Computed values

When MnFe<sub>2</sub>Pt<sub>4</sub>Pd<sub>5</sub> (Pmmm) is calculated with SevenNet-l3i5 (machine-learned potential), the atomic volume is 15 A^3/atom. When HfTi3Si8 (C222) (+2% biaxial strain in the (001) plane) is calculated with GGA-PBEsol (remark: doubtful), the total energy per atom referenced to zero strain is 12.16 meV/atom. We ran DFT-LDA on ordered PbS<sub>0.5</sub>Se<sub>0.5</sub> (R-3m) (remark: without LO-TO splitting) and found that its highest Γ-point phonon frequency is 193 1/cm. We ran PET-OMAD-S (machine-learned potential) on InGa<sub>2</sub>Al<sub>2</sub>As<sub>5</sub> (Cm) (+2% biaxial strain in the (001) plane, other dimensions held) and found that its total energy per atom referenced to zero strain is 8.295 meV/atom and its average in-plane stress (tensile positive) is 2.669 GPa. When CuInSe2 (P-4m2) (-2% biaxial strain in the (001) plane) is calculated with HSE (remark: doubtful: the gap is so narrow that the bands may be crossed or inverted), the calculated minimum direct band gap is 0.025 eV. Measurements on unstrained CuInSe2 (I-42d) find a band gap of 1.03 eV. We ran PET-MAD-S 1.6 (machine-learned potential) on ordered Cd<sub>0.5</sub>Zn<sub>0.5</sub>Se (P3m1) (remark: without LO-TO splitting) and found that its highest Γ-point phonon frequency is 208 1/cm. We ran TASK on CdZn<sub>2</sub>S<sub>2</sub>Se (P3m1) and found that its calculated minimum direct band gap is 1.954 eV. We ran GGA-PBE on A15 Nb<sub>3</sub>Sn (Pm-3n) and found that its atomic volume is 19 A^3/atom. When it is measured, the volume is 18.49 Å³/atom (diffraction).